Simulation summary

With DFT-LDA, we obtain for monoclinic MgCd2HgS4 (space group Pm) (-1.2% axial strain in the [001] direction) an average volume per atom of 23.9 A^3/atom.

With PET-MAD-S 1.6 (machine-learned potential), we obtain for tetragonal cupric oxide (CuO) (space group P42/mmc) (+2.4% axial strain in the [001] direction) an average volume per atom of 10.7 A^3/atom. In experiments on unstrained CuO (C2/c), the volume is 10.11 Å³/atom (diffraction).

With MACE-MPA-0 (machine-learned potential), we obtain for tetragonal SrCa5Ge2O2 (space group I4/mmm) an average volume per atom of 22.5 A^3/atom.

Calculations on cubic Nb2MoRu (space group Fm-3m) with HSE06 hybrid DFT yield an average volume per atom of 15.9 A^3/atom.

With HSE06 hybrid DFT, we obtain for tetragonal LiAgB2Se4 (space group I-4) an average volume per atom of 18.4 A^3/atom.

Calculations on triclinic zinc metatitanate (ZnTiO3) (space group P-1) with BEEF-vdW yield an average volume per atom of 14.8 A^3/atom.

With PBEsol+D3, we obtain for trigonal LaAl2Si2 (space group P-3m1) an average volume per atom of 20.9 A^3/atom.

Calculations on tetragonal YTaAs (space group I4/mmm) with r2SCAN+SOC yield an average volume per atom of 20.4 A^3/atom.